Compound & Symmetry & experiment & Method & Average volume per atom [Å³/atom] \\
\hline
ThRb$_2$F$_6$ & P$\bar{6}$2m & volume 17.29 Å³/atom (diffraction) & HSE06 hybrid DFT & 18 \\